First-principles data

As measured, CaTe (Fm-3m) has an optical gap of 4.1 eV.
Q: What does HSE give for zinc-blende calcium monotelluride?
A: The calculated smallest direct gap is 3.97 eV and the calculated energy gap including spin-orbit interaction is 3.65 eV.

Task: estimate the HSE result for SrGaN [P4/nmm].
Answer: calculated E_gap 0.0 eV

Q: What does r2SCAN+rVV10 give for an InSbTe(001) slab [Pnma]?
A: The surface energy is 0.4 J m-2.

Q: What does r2SCAN+rVV10 give for Ga2FeMn [P4/mmm]?
A: The bulk modulus B is 127 GPa.

In the lab, NbSi2 (P6222) shows a bulk modulus of 191.5 GPa (single crystal, resonant ultrasound spectroscopy).
Task: estimate the r2SCAN, Reuss's bound at 300 K result for C40 niobium disilicide [P6222].
Answer: bulk modulus (Reuss bound) at room temperature calculated with r²SCAN 176.4 GPa

Q: What does r²SCAN give for PdCa3Si3 [C2/m]?
A: The bulk modulus B is 68 GPa.

Q: What does Meep, on r2SCAN give for C14 Laves phase DyMg2 [P63/mmc]?
A: The polarization extinction ratio (PER) of the wire grid at 193 nm is 3.6 dB and the TM transmittance of the wire-grid polarizer at 193 nm is 25 %.

Task: estimate the HSE result for Sc2Te3 (scandium sesquitelluride) [R-3m].
Answer: magnetic moment 0.0 Bohr magnetons per atom

Q: What does r2SCAN+rVV10 give for In4Ba5Te4S7 [Imm2]?
A: The modulus of rigidity (G) is 17 GPa and the Young modulus is 44 GPa.

Q: What does GGA-PBEsol give for Sn3Zr5 [P63/mcm] (wavelength: 1550, thickness: 10)?
A: The yellowness (b*) is 7, the C* is 7, the total solar absorptance of a smooth, flat surface is 47 %, the daylight transmittance at a film thickness of 10 nm is 24 %, the spectral width of the hyperbolic region is 0.00 eV and the ΔR between polarizations at 1550 nm is 13 points.

Q: What does r²SCAN give for In3AgZr4 [I4/mmm]?
A: The magnetic moment is 0.0 Bohr magnetons per atom.

Q: What does PBEsol, with HSE06's band energies give for wurtzite beryllium selenide [P63mc]?
A: The weighted hole mobility μ(m*_DOS/me)^(3/2) is 130 cm²/Vs and the hole mobility perpendicular to the c axis in a tetragonal, trigonal or hexagonal crystal is 390 cm²/Vs.

Q: What does r²SCAN give for Pb3Lu5 [P63/mcm]?
A: The enthalpy of formation is -0.6 eV per atom.

Task: estimate the HSE result for BeLiP [P4/nmm].
Answer: HSE06 hole complexity factor 8.3, smallest principal hole effective mass (HSE06) 0.31 m₀, maximum effective mass of holes over all directions with the HSE06 hybrid functional 0.91 m₀, min[E_VB1(k) − E_VB2(k)] for the top two valence bands near the VBM (HSE06) 0.04 eV, assured p-type complexity factor at the HSE06 level 6.4 and assured m*_DOS,h (HSE06) 1.37 m₀

Q: What does r²SCAN give for Li8SiO6 [P63cm]?
A: The highest principal lattice thermal conductivity (LTC) at room temperature from an r2SCAN phonon BTE calculation is 9.04 W/mK.

Q: What does r²SCAN give for InZnAsTe [R3m]?
A: The EPC constant λ at a p-type doping level of 0.1 holes/atom (r2SCAN) is 0.28, the logarithmic average frequency of the Eliashberg function α²F(ω) from r2SCAN with 0.1 doped holes per atom is 10.9 meV, the r2SCAN-based critical temperature for superconductivity in anisotropic theory under p-type doping of 0.1 holes per atom is 0.0 K and the superconducting critical temperature Tc at a hole concentration of 0.1 per atom in r2SCAN is 0.0 K.

Task: estimate the r²SCAN result for ScRh6Ge4 [P-6m2].
Answer: density ρ 9.55 g/cm³, energy relative to the most stable decomposition products -7 meV atom⁻¹, E_coh 5.46 eV per atom and electronic density of states at the Fermi level N(EF) 0.36 per eV per atom

When CaO (Fm-3m) is measured, the refractive index is 1.83 (cubic, at 589 nm, light microscopy).
Task: estimate the r2SCAN with independent particles and HSE06's gap, at long wavelengths result for rock-salt calcia [Fm-3m].
Answer: static birefringence Δn (IPA) 0.000 and independent-particle refractive index in the long-wavelength limit 1.82

Task: estimate the r²SCAN result for Zr4N3 [C2/m].
Answer: mean interband contribution to Im ε between 800 and 2500 nm 34.4, volume-normalized absorption cross-section of a small spherical particle in water, averaged over λ = 700–1350 nm 4.9 μm² per μm³ and volume-normalized absorption cross-section of a small spherical particle in water, averaged over λ = 400–700 nm 16.3 μm² per μm³

Q: What does AMSET without the carriers' screening of phonons (r2SCAN's bands fitted to HSE06's, with spin-orbit coupling) give for Ru2SeS3 [R-3] (temperature: 600, bands: hse06, carriers: electrons, doping: 19)?
A: The S (AMSET, ne = 10¹⁹ cm⁻³, T = 600 K) is -265 uV/K, the n-type PF_max at 600 K calculated with AMSET is 20.5 μW/(cm K²), the (S²σ)_max along the best-performing axis (n-type, T = 600 K, AMSET) is 21.3 μW/(cm K²), the best-to-worst-axis S²σ ratio at 600 K from AMSET, at the electron concentration that maximizes the best-axis S²σ is 1.1 and the ZT at optimal n-type doping (T = 600 K, assumed κL) is 0.73.

Task: estimate the r²SCAN result for a NbFeTe3(100) slab [P21/m].
Answer: surface energy 0.0 J m-2

Task: estimate the r²SCAN result for Ag3Pd6Sb [P21/m].
Answer: ratio of the two largest principal plasma energies (smaller/larger) 0.87, total solar absorptance of a smooth, flat surface 36 %, daylight transmittance at a film thickness of 10 nm 26 %, plasmonic FOM (−Re ε/Im ε) at 633 nm 0.39, R(633 nm) 62 % and ΔR between polarizations at 633 nm 1 points

Q: What does HSE give for Fe2Ba4S4I5 [I4/m]?
A: The calculated E_gap is 2.5 eV.

Q: What does r²SCAN give for a Zn7Ta6(11-20) slab [R-3m]?
A: The work function Φ is 4.7 eV.

Q: What does r²SCAN give for VMgB4 [P6/mmm]?
A: The enthalpy of formation is -0.5 eV per atom.

Task: estimate the r2SCAN+rVV10 result for TaSb3O7 [P-1].
Answer: modulus of rigidity (G) 35 GPa and Young modulus 89 GPa

Task: estimate the linear response in r2SCAN result for ScTi4N5 [I4/m] (spin-orbit: if heavy).
Answer: EPC constant λ 0.70

Q: What does DD-r2SCANH with spin-orbit coupling give for ZnCuAgSiTe4 [I-4]?
A: The offset of the lowest direct gap above the band gap computed with DD-r²SCANH is 0.00 eV.

Q: What does r2SCAN, with independent particles give for InAg4Mg [C2/m]?
A: The k (film, λ = 248 nm) is 1.72 and the refractive index n of the film at 248 nm is 0.86.

Task: estimate the Boltzmann equation in the hybrid HSE06 result for Ni2SrF6 [P-31m] (temperature: 300).
Answer: mean relative phonon linewidth at room temperature (BTE, HSE06) 2.31 % and off-diagonal share of the lattice thermal conductivity at room temperature in an HSE06 BTE calculation 5.01 %

Task: estimate the r²SCAN result for Bi4Cu3La3 [I-43d].
Answer: highest principal lattice thermal conductivity (LTC) at room temperature from an r2SCAN phonon BTE calculation 2.36 W/mK

Task: estimate the HSE result for SiSe [Pnma].
Answer: calculated E_gap 0.0 eV